r2SCAN+D3(BJ)-ATM gives the (11$\bar{2}$0) surface of NaBC in P6$_3$/mmc, no. 194 (7.0 Å thick film) a surface energy of 1.7 J/m2.
HSE06+D3(BJ) gives a nanosheet of LuHCl in R$\bar{3}$m, no. 166 (3-layer) a computed band gap of 0.0 eV.
r2SCAN meta-GGA predicts that the (110) surface of Cs$_2$Te$_3$ in Cmc2$_1$, no. 36 (6.9 Å thick film) has a surface energy of 0.1 J/m2.
r2SCAN+D3(BJ)+SOC gives the (110) surface of Ag3Cu2 in P4mm (8.1 Å film) a work function of 4.4 eV.
HSE06 hybrid DFT gives Cl substituting for O in CaCu6O8 in Fm-3m (1 in 32) a density of states within about 0.4 eV of the Fermi level of 0.312 states/eV per atom.
r2SCAN+SOC gives the neutral $\mathrm{V_{Ca}}$ defect in Au$_7$Ca in Fm$\bar{3}$m, no. 225 (32-site supercell) a density of states within about 0.4 eV of the Fermi level of 0.342 states/eV per atom.
r2SCAN meta-GGA gives Rh$_6$Mn$_4$InLi in I4/mmm, no. 139 a volume of 14 Å³/atom.
r2SCAN meta-GGA gives the neutral $\mathrm{V_{Y}}$ defect in InZnY$_2$ in Fm$\bar{3}$m, no. 225 (32-site supercell) a mean outward shift of the defect site's first shell of neighbours of -0.061 Å and a largest shift of a host atom of 0.091 Å.
r2SCAN+SOC predicts that the (101) surface of L10 CuAu in P4/mmm, no. 123 (15.5 Å thick film) has a computed band gap of 0.0 eV.
DFT (PBEsol) predicts that the neutral $\mathrm{V_{Zn}}$ defect in ZnPd$_2$Pt$_5$ in C2/m, no. 12 (32-atom simulation cell, with respect to the elemental phases) has a formation energy of 2.3 eV.
HSE12s gives the (001) surface of GaAgCa$_2$N in P2$_1$/m, no. 11 (7.4 Å thick film) a computed band gap of 0.0 eV.
r2SCAN meta-GGA gives the $\mathrm{Ge_{C}}$ defect (site 1 of 2) in Hf$_8$C$_3$N$_4$ in C2/m, no. 12 (1 of 6 replaced) a lattice constant a of 9.246 Å, a lattice constant b of 9.269 Å, a lattice constant c of 6.521 Å, a mean distance from the doped site to its 6 nearest neighbours of 2.460 Å and a change in volume per atom of 4.027 %.
HSE06 hybrid DFT gives the (10$\bar{1}$0) surface of Sn$_3$Pd$_2$PtY$_3$ in P$\bar{6}$2m, no. 189 (12.9 Å thick film) a density of states within about 0.2 eV of the Fermi level of 0.451 states/eV per atom.
DFT (PBEsol) gives the neutral $\mathrm{V_{Sc}}$ defect (10-fold site) in CoSc$_2$Si$_2$ in C2/m, no. 12 (30-atom simulation cell, with respect to the elemental phases) a formation energy of 3.8 eV.
r2SCAN+D3(BJ) predicts that a nanosheet of Te$_2$Se in P6$_3$mc, no. 186 (1-layer slab) has a computed smallest direct gap of 1.227 eV.
r2SCAN meta-GGA gives the $\mathrm{F_{O}}$ defect (site 1 of 2) in RbFrO$_4$ in C2/m, no. 12 (1 of 16 replaced) a density of states within about 0.4 eV of the Fermi level of 1.274 states/eV per atom.
DFT-LDA gives the (100) surface of Cu$_2$Ni$_7$La$_3$ in C2/m, no. 12 (8.2 Å thick film) a density of states within about 0.2 eV of the Fermi level of 0.696 states/eV per atom.
PET-OMat-S (machine-learned potential) predicts that Cu substituting for Mn (site 3 of 3) in La2Mn3RhP4 in P-4m2 (1 in 9) has a substitution energy of 0.7 eV.
DFT-LDA gives the neutral $\mathrm{Ge_{Sn}}$ defect (next to 3 Ge and 1 Sn) in ordered Sn$_{0.25}$Si$_{0.25}$Ge$_{0.5}$ in Pm, no. 6 (32-atom simulation cell, with respect to the elemental phases) (remark: doubtful: it includes the strain energy of another functional's geometry) a formation energy of 0.1 eV.
When Na3PS4 (P-421c) is measured, the volume is 21.44 Å³/atom (300 K, diffraction). HSE06 hybrid DFT predicts that Na$_3$PS$_4$ in Pmn2$_1$, no. 31 has a volume of 26 Å³/atom.
r2SCAN meta-GGA predicts that a (10$\bar{1}$0) surface slab of Rb$_2$O (approximately 14 Å thick, with Cs on the outermost Rb sites) has an electron affinity of 1.4 eV.
TM predicts that Ir$_2$BaB$_2$ in I4/mmm, no. 139 has a density of states within about 0.4 eV of the Fermi level of 0.283 states/eV per atom.
HISS gives the (100) surface of InCd$_2$NaS$_4$ in I$\bar{4}$2m, no. 121 (9.0 Å thick film) an electron affinity of 4.1 eV.
EAM (force field) gives PdTa$_5$ in P4/mmm, no. 123 a shear modulus (Hill average) of 61.54 GPa, a Young's modulus (Hill average) of 166.6 GPa, an elastic constant C11 of 242.3 GPa, an elastic constant C12 of 161.7 GPa, an elastic constant C13 of 163.4 GPa and an elastic constant C33 of 240.8 GPa.